monoclinic Na2 Pt1 S2 (space group C2/m, no. 12); r2SCAN+rVV10; average volume per atom: 20.2 Å³/atom
orthorhombic Rh2 Tc1 (space group Cmcm, no. 63); DFT-PBEsol; average volume per atom: 13.6 Å³/atom
tetragonal Th2 Tl1 (space group I4/mcm, no. 140); DFT-r2SCAN; average volume per atom: 31.2 Å³/atom
khatyrkite (copper dialuminide); DFT-PBE; average volume per atom: 14.9 Å³/atom [experiment: volume = 14.96 Å³/atom (diffraction)]
orthorhombic PtI₂ (platinum(II) iodide) (space group Pnnm, no. 58); r2SCAN+D4; average volume per atom: 34.0 Å³/atom
Zr6RuTe2 (space group P-62m); r2SCAN+rVV10; average volume per atom: 21.5 Å³/atom
tetragonal Ba3 F4 Sb1 (space group P4/mmm, no. 123); r2SCAN+rVV10; average volume per atom: 23.5 Å³/atom
monoclinic Br4 K1 Nb1 Se1 (space group C2, no. 5); r2SCAN+rVV10; average volume per atom: 31.1 Å³/atom
tetragonal H1 Ni1 Ta3 (space group P4₂/mmc, no. 131); DFT-r2SCAN; average volume per atom: 13.7 Å³/atom
hexagonal Mo2 Te6 W1 (space group P6̄m2, no. 187); HSE06+D3; average volume per atom: 25.4 Å³/atom
Sr3PbS4 (space group I4/mmm); DFT-r2SCAN; average volume per atom: 27.4 Å³/atom
pyrochlore yttrium dititanate (space group Fd3̄m, no. 227); DFT-r2SCAN; average volume per atom: 11.7 Å³/atom [experiment: volume = 11.70 Å³/atom (293 K, diffraction)]